Calculations on SrMg8Rh4 (space group I4/mmm, #139) with r²SCAN yield an absorption of a small sphere in water (400 to 700 nm) of 22 μm²/μm³ and an absorption of a small sphere in water (700 to 1350 nm) of 6.5 μm²/μm³.
With r2SCAN+rVV10, we obtain for C7H9N3O (space group P21/c, #14) a mean Bader basin volume (C) of 9.8 Å³, a mean Bader basin volume (H) of 4.6 Å³, a mean Bader basin volume (O) of 18.1 Å³ and a mean Bader basin volume (N) of 14.2 Å³.
With r2SCAN+rVV10, we obtain for C28H46Ni (space group P-1, #2) a mean Bader charge (Ni) of 0.80 e, a mean Bader charge (C) of -0.04 e and a mean Bader charge (H) of 0.01 e.
In experiments on MnRhGe (Ima2), the volume is 14.71 Å³/atom (diffraction). Calculations on MnRhGe (space group Ima2, #46) with r²SCAN yield a volume of 14.7 Å³/atom.
With HSE, we obtain for Li6O(PO4)Br (space group F-43m) a calculated least direct gap of 7.06 eV and a calculated band gap with spin-orbit coupling of 7.01 eV.
Calculations on V2RhIr (space group P4/mmm) with r²SCAN yield a mean Bader basin volume (V) of 9.5 Å³, a mean Bader basin volume (Rh) of 16.4 Å³ and a mean Bader basin volume (Ir) of 19.0 Å³.
Calculations on Ti(TeO3)2 (space group P21/c, #14) with r²SCAN yield an electrons per atom (filled shells, Ti 3d) of 1.9, a band centre from the valence band top (filled shells, Ti 3d) of -3.30 eV, an electrons per atom (filled shells, Te 5s) of 1.3, a band centre from the valence band top (filled shells, Te 5s) of -7.67 eV, an electrons per atom (filled shells, Te 5p) of 1.9 and a band centre from the valence band top (filled shells, Te 5p) of -3.93 eV.
With r²SCAN, we obtain for Sc2GeSe (space group Pmmn, #59) a reflectance (450 nm) of 42 %, a reflectance (550 nm) of 41 %, a reflectance (633 nm) of 42 % and a reflectance (650 nm) of 43 %.